Formula, Space group, Case, Method, Remark, V/N [Å3/atom], observed
HfZrV2N4, R3m, -, PET-OMat-S (machine-learned potential), -, 10, -
SnGePb4, Cm, -, SCAN, -, 37, -
CsSe3, "P-1, triclinic", -, r2SCAN, -, 36, -
LuIrAl, "P-62m, hexagonal", -, PBEsol, -, 18, -
Ag2GeTe3, Cmc21, -1.5% biaxial strain in the (100) plane, CHGNet 0.3.0 (machine-learned potential), doubtful: it relaxed to a cell whose proportions differ from the given one's by over 8%, 31, -
Au2Si, "Fm-3m, cubic", -, BLYP, -, 20, -
KHgCl3, "Pm-3m, cubic", -, PBEsol, -, 29, -
Nb3In, "P6_3/mmc, hexagonal", -, r2SCAN, -, 19, Nb3In (Pm-3n): volume = 18.64 Å³/atom (diffraction)
La6CoSn2, "P-62m, hexagonal", -0.75% biaxial strain in the (0001) plane, r2SCAN, -, 31, -
U2PN2, "P-3m1, trigonal", -, SevenNet-0 (machine-learned potential), -, 16, -
AlB4Sb3As2, "R3m, rhombohedral", -, PBEsol, -, 18, -
AgH2OCl, Pmma, -, PBEsol, -, 13, -
Zr2WReS8, Pmm2, -, rev-vdW-DF2, -, 20, -
Fe3Mn2Pt4Ni3, P2/m, -, PET-OMat-S (machine-learned potential), not the ground state, 13, -
TiHf2NbO8, Cm, +1.2% uniaxial strain along [001], PBEsol, -, 13, -
TaCr2Ga, "P4/mmm, tetragonal", -, r2SCAN, -, 14, -
TaSnTeS2Se, "Cm, monoclinic", -, r2SCAN+rVV10, -, 26, -
Cu4CdHgBr8, Amm2, -, r2SCAN, -, 27, -
MgCo2Zn3Si2, "P3m1, trigonal", -, r2SCAN, -, 13, -
Cr2In2C, "P6_3/mmc, hexagonal", -, PET-OMat-S (machine-learned potential), -, 15, -
Ti4AlN3, P63/mmc, +2% biaxial strain in the (10-10) plane, GFN1-xTB (tight binding), -, 11, unstrained Ti4AlN3 (P63/mmc): volume = 11.33 Å³/atom (diffraction)
GeS2 (germanium disulfide), "P4_2/nmc, tetragonal", +3% uniaxial strain along [001], PET-MAD-S 1.6+D3(BJ) (machine-learned potential), -, 23, unstrained GeS2 (I-42d): volume = 22.88 Å³/atom (diffraction)
In5Sn2, "C2/m, monoclinic", +0.5% uniaxial strain along [100], MACE-MPA-0 (machine-learned potential), doubtful: it relaxed to a cell whose proportions differ from the given one's by over 8%, 27, -
hexagonal tungsten(VI) oxide, "P6/mmm, hexagonal", +1% biaxial strain in the (11-20) plane, r2SCAN, -, 15, unstrained WO3 (P6/mmm): volume = 14.99 Å³/atom (diffraction)